DFT results

[HISS] Hf3PO (Cmcm, No. 63), at the lattice parameters of Hf3PN: calculated band gap = 0.0 eV
[HSE] Mg2MnSe3 (Imm2, No. 44), up-up-down magnetic order: largest local spin magnetic moment μ_spin = 4.462 μB, energy relative to the ferromagnetically initialized state = -18.82 meV per Mn atom
[PET-MAD-S 1.6 (machine-learned potential)] V2Rh3 (Immm, No. 71) (remark: without LO-TO splitting): top zone-centre optical mode = 255 cm^-1
[r²SCAN] Pd3C (P6322, No. 182): unit cell dimension a = 5.045 angstrom, lattice constant c = 4.770 angstrom, ρ = 10.46 g/cm^3, avg. NN distance rNN = 2.068 angstrom
[DFT-LDA] Fe3Ir13 (Amm2, No. 38): DOS near EF (about ±0.4 eV) = 1.127 states/eV per atom, spin polarisation near the Fermi level = -0.12 %, largest local spin magnetic moment μ_spin = 2.017 μB
[rVV10] C2H6Cl5SeTa (Cmc21, No. 36), ε_biax = -2% in the (001) plane: calculated direct band gap = 2.041 eV
[GGA-PBEsol] Pb2NbSnO6 (P4/mmm): reflectance R at λ = 589 nm = 12.53 %, index of refraction n for 589 nm light = 2.060, extinction coefficient at 589 nm = 0.239, index of refraction n for 193 nm light = 1.992, extinction coefficient at 193 nm = 1.753
[MACE-MPA-0 (machine-learned potential)] Pt4Au3Sn (I4/mmm, No. 139): average volume per atom = 17 Å³ per atom
[GGA-PBEsol] Sc4ZrO (C2/c), +3% uniaxial strain along [100]: average volume per atom = 19 Å³ per atom
[GGA-PBEsol] CaCoNiSn2 (I-4m2): ρ = 6.656 g/cm^3, avg. NN distance rNN = 2.653 angstrom, unit cell dimension a = 4.249 angstrom, lattice constant c = 10.92 angstrom, Sn-site bond length averaged over the 5 nearest neighbours = 2.564 angstrom
[GGA-PBEsol] TaZnGa2 (P4/mmm, No. 123): DOS near EF (about ±0.2 eV) = 0.499 states/eV per atom
[OFR2] tetragonal SrCuO2, at p = 8 GPa: average volume per atom = 12 Å³ per atom
[r²SCAN+D3(BJ)] C5H13Cl3N2Mn (P21): calculated band gap = 3.8 eV
[r²SCAN] Ca3Fe2O4Cl2 (I4/mmm, No. 139): average volume per atom = 14 Å³ per atom
[PET-OMAD-S (machine-learned potential)] Au2BiSe (R-3m, No. 166): bulk modulus = 90 GPa
[r²SCAN+rVV10] triiron tetraselenide (Fe3Se4) (C2/m, No. 12): total magnetic moment per atom = 0.6 μB/atom [experimental value: saturation moment per atom 0.0986 μB (ordered NiAs type)]
[GGA-PBEsol] Fr2ZnCdAs2 (P-6m2): average volume per atom = 33 Å³ per atom
[GGA-PBEsol] ScLaSe3 (P21/m, No. 11) (remark: without LO-TO splitting): top zone-centre optical mode = 300 cm^-1
[HSE] Ag5Se2Cl (C2/m, No. 12): calculated direct band gap = 2.375 eV, mh* (harmonic average over directions) = 0.825 m0
[HSE12] antimony trifluoride (SbF3) (P63, No. 173), at p = 4 GPa: calculated direct band gap = 6.514 eV
[HSE12s] ScTiNi (Pnma, No. 62): calculated band gap = 0.0 eV
[r²SCAN] alpha-magnesium, ε_biax = +3% in the (0001) plane (remark: doubtful: the k-mesh, or the interpolation on it, may be too coarse): average volume per atom = 24 Å³ per atom [experimental value: unstrained Mg (P63/mmc): volume 23.24 Å³/atom (diffraction)]
[GGA-PBEsol] La2Pt3Pd4 (Fmmm, No. 69): average volume per atom = 18 Å³ per atom
[DFT-LDA] Y5N (R-3m, No. 166): DOS near EF (about ±0.2 eV) = 1.089 states/eV per atom
[SCAN] CoCu3Al6 (P3m1, No. 156): calculated band gap = 0.0 eV
[DFT-LDA] In2AlSb3 (Cmcm, No. 63): DOS near EF (about ±0.4 eV) = 0.431 states/eV per atom
[MACE-MPA-0 (machine-learned potential)] NbGe2O6 (P-31m, No. 162): enthalpy of formation = -2.0 eV/atom
[GGA-PBEsol] In2GaAlN4 (P3m1, No. 156): c33 = 314.7 GPa, c44 = 58.46 GPa, ν_VRH = 0.303, empirically estimated Vickers hardness = 10.84 GPa, longitudinal sound velocity vl (polycrystalline) = 6.490 km/s, S-wave velocity of the polycrystalline material = 3.450 km/s
[WC] Sr2LaMn2O7 (I4mm), spins ferromagnetic: total magnetic moment per atom = 0.6 μB/atom
[PET-OMAD-S (machine-learned potential)] SrAgAl3Ga3 (P4mm, No. 99), (100)-plane biaxial strain: -1.5%, cell clamped out of plane: total energy per atom referenced to zero strain = 4.238 meV per atom, average in-plane stress (tensile positive) = -2.394 GPa
[HSE12s] Ta3NbW2Ag2 (Pmm2): average volume per atom = 17 Å³ per atom
[PET-MAD-S 1.6+D3(BJ) (machine-learned potential)] Cd2SiGeP3Sb (P1, No. 1): enthalpy of formation = -0.1 eV/atom